We ran PBE on trigonal HfVSe4 in P-3m1, No. 164 (biaxially strained by +2% in the (0001) plane) and found that its calculated energy band gap is 0.00 eV.

We ran PET-OMat-S (machine-learned potential) on MnZn3SeTe3 in Amm2 and found that its atomic volume is 28.5 Å3/atom.

We ran PBEsol on orthorhombic YAlS3 in Imma, No. 74 and found that its E_f is -1.50 eV per atom.

In experiments on IrO2 (P42/mnm), the formation enthalpy is -249.4 kJ/mol, or -0.8615 eV/atom. When pyrite-type iridium oxide is calculated with rSCAN (remark: doubtful: it includes the strain energy of another functional's geometry), the E_f is -0.89 eV per atom.

When monoclinic CsK3Hg4Sb4 in P2/m, No. 10 (+1.5% uniaxial strain parallel to [100]) is calculated with PBE, the atomic volume is 38.2 Å3/atom.

We ran PET-OMat-S (machine-learned potential) on trigonal BiCuCoSn in P3m1, No. 156 and found that its E_f is 0.08 eV per atom.

When hexagonal MgBeSe2 in P63mc, No. 186 is calculated with PBE, the direction-averaged hole mass mh (harmonic mean) is 0.544 m0, the shear modulus (VRH average) is 24.70 GPa, the VRH Young's modulus is 64.48 GPa, the C11 is 86.42 GPa and the C12 is 37.00 GPa.

When monoclinic yttrium tantalate (YTaO4) in C2/m, No. 12 (-3% strain along [100], no Poisson relaxation) is calculated with PBE, the energy difference ΔE with respect to the unstrained lattice is 10.80 meV atom⁻¹ and the uniaxial stress (+ tensile, − compressive) is -7.239 GPa.

We ran RPBE on trigonal LaMg2Ge2 in P-3m1, No. 164 (remark: doubtful: it includes the strain energy of another functional's geometry) and found that its E_f is -0.46 eV per atom.

When unstrained Te (P3121) is measured, the band gap is 0.33 eV. When t-tellurium (biaxially strained by +2% in the (0001) plane) is calculated with HSE06, the calculated minimum direct energy gap is 0.821 eV.

We ran r2SCAN on monoclinic Pd4SiGe3 in Pm, No. 6 and found that its atomic volume is 15.8 Å3/atom.

When monoclinic IrCoSi2 in P21, No. 4 (-2% uniaxial strain parallel to [100]) is calculated with PBEsol, the energy difference ΔE with respect to the unstrained lattice is 3.428 meV atom⁻¹ and the uniaxial stress (+ tensile, − compressive) is -4.705 GPa.

We ran PET-OMat-S (machine-learned potential) on Ce2GaSb4As in Cmmm and found that its atomic volume is 25.0 Å3/atom.

We ran r2SCAN+D3(BJ) on trigonal Nb2WMoS8 in P3m1, No. 156 (biaxially strained by +3% in the (0001) plane) and found that its energy difference ΔE with respect to the unstrained lattice is 26.69 meV atom⁻¹ and its average in-plane normal stress (+ tensile, − compressive) is 7.513 GPa.

We ran LDA on rhombohedral InBP2 in R3m, No. 160 and found that its softest optical mode frequency at q = 0 (negative if unstable) is 86.58 cm⁻¹.

When unstrained KNbO3 (orthorhombic perovskite, Amm2) is measured, the highest zone-centre phonon is 600 cm⁻¹ (ceramic, 300 K, Raman). When KNbO3 in P4mm (-2.25% uniaxial strain along [110]) is calculated with PBEsol (remark: without LO-TO splitting), the highest optical phonon frequency at Γ is 609 cm⁻¹.